MACE-MPA-0+D3(BJ) (machine-learned potential) gives a neutral Ge self-interstitial in HfGeTe4 (space group No. 36) (36-atom host supercell, chemical potentials taken from the elemental phases) a ΔEf of 1.23 eV.

r²SCAN gives the (010) surface of Ta2AsP (space group No. 44) (8.4 Å thick film) (remark: doubtful: it includes the strain energy of another functional's geometry) a specific surface energy of 2.78 J/m².

PET-OMAD-S (machine-learned potential) gives the (001) surface of 3C-Ag (14.2 Å thick film) a specific surface energy of 1.16 J/m². When Ag (Fm-3m) is measured, the mean surface energy is 1.14 J/m² (crystal-vapour).

r²SCAN predicts that the (110) surface of SiO2 (space group I-4) (6.3 Å film) has an ionisation energy of 8.49 eV. When SiO2 (amorphous) is measured, the ionisation energy is 9.4 eV.

LDA predicts that a sheet of CdI2-type VTe2 (1-layer-thick film) (remark: doubtful: it includes the strain energy of another functional's geometry) has a ΔHf of -0.24 eV per atom.

PBEsol gives the (110) surface of LaNiSi (space group No. 109) (5.8 Å thick film) an electronic DOS in a window of about ±0.2 eV centered on the Fermi energy of 0.802 states/eV per atom.

PBE gives a sheet of GeBi2Te4 (under +1% of biaxial strain in its plane) (remark: doubtful) an electron affinity (EA) of 4.91 eV.

LDA gives hafnon (HfSiO4) a volume of 10.4 Å³ per atom. Measurements on HfSiO4 (I41/amd) find a volume of 10.73 Å³/atom (diffraction).

PET-OMAD-S (machine-learned potential) predicts that VW2 (space group No. 69) has a bulk elastic modulus of 255 GPa.

r²SCAN+rVV10 gives HfSSe (space group P3m1) a calculated widest gap in the density of states around EF of 1.021 eV and a calculated ε(lowest unoccupied) − ε(highest occupied) of 1.021 eV.

PBEsol gives cubic InP (space group No. 216) a GH of 32.75 GPa, an isotropic Young's modulus in the Voigt–Reuss–Hill (VRH) scheme of 84.64 GPa, an elastic tensor component C11 of 96.24 GPa, an elastic tensor component C12 of 53.83 GPa, an elastic tensor component C44 of 43.82 GPa and a Poisson's ratio (Voigt–Reuss–Hill average) of 0.292. Measurements on it find a shear modulus of 34 GPa, a Young's modulus of 95 GPa (polycrystal), a C11 of 102.2 GPa (zinc blende, 300 K), a C12 of 57.6 GPa (single crystal, 298 K), a C44 of 46 GPa (single crystal, 298 K) and a Poisson's ratio of 0.37 (zincblende, single crystal, 300 K, stress and strain within (111) plane, derived from measured elastic constants, ultrasound velocity).

r²SCAN predicts that the (101) surface of Zr2Fe (space group No. 140) (6.3 Å thick film) has a specific surface energy of 1.94 J/m².

PBE+D3 gives AgInSn (space group No. 38) (remark: doubtful: it includes the strain energy of another functional's geometry) a ΔHf of 0.01 eV per atom.

mBJ gives Al2B3As3P2 (space group Cm) a calculated band gap Eg of 0.70 eV.

PBE predicts that a neutral vacancy in diamond (C) (54-atom host supercell, chemical potentials taken from the elemental phases) (remark: doubtful: it includes the strain energy of another functional's geometry) has a ΔEf of 6.23 eV. Experiment gives C (graphite, P63/mmc) a vacancy formation energy of 7 eV (experimental estimate).

PBE predicts that Pb at the In position in hexagonal Sc3In (dopant: Pb, 16.7%) (remark: doubtful) has an electronic DOS in a window of about ±0.4 eV centered on the Fermi energy of 1.431 states/eV per atom.

r²SCAN predicts that a neutral Zr vacancy (15-fold site) in Zr3AlN (space group Cmcm) (30-atom cell) has an electronic DOS in a window of about ±0.4 eV centered on the Fermi energy of 0.569 states/eV per atom.

optB86b-vdW gives the (001) surface of pyrite-type PdSe2 (6.2 Å thick film) (remark: doubtful: it includes the strain energy of another functional's geometry) a specific surface energy of 0.53 J/m².

PW91 gives the (100) surface of Ru2CuAl (space group Pmn21) (4.3 Å film) an electron work function of 4.77 eV.

HSE06 gives Sc2GaAlN4 (space group Cm) (remark: doubtful: it includes the strain energy of another functional's geometry) an energy of mixing ΔE_mix (reference states: Sc3AlN4 and Ga3AlN4, both in space group C2/m) of 24.62 meV per atom.

HSE06@PBE gives the (001) surface of Na3HF2 (space group C2/m) (19.0 Å film) a calculated band gap Eg of 4.73 eV.

PBE predicts that the (010) surface of Y2ScInN4 (space group No. 8) (6.8 Å thick film) has a specific surface energy of 1.85 J/m².

PBEsol predicts that the (100) surface of CoNbO4 (space group C2/m) (17.3 Å film) (remark: doubtful: the cells may differ in a second way, such as a distortion that only some of them made, so their differences needn't come from the stated change) has an ionisation energy of 7.88 eV.

HSE06@PBE gives a neutral missing N atom in ferroelectric NaNO2 (cell size N_atoms = 32) a calculated widest gap in the density of states around EF of 2.812 eV, a calculated ε(lowest unoccupied) − ε(highest occupied) of 2.812 eV, a total spin magnetic moment of the cell of 1 Bohr magnetons and a largest local spin magnetic moment μ_spin of 0.313 Bohr magnetons. Experiment gives undoped NaNO2 (Imm2) an optical gap of 3.14 eV (293.15 K, optical absorption edge).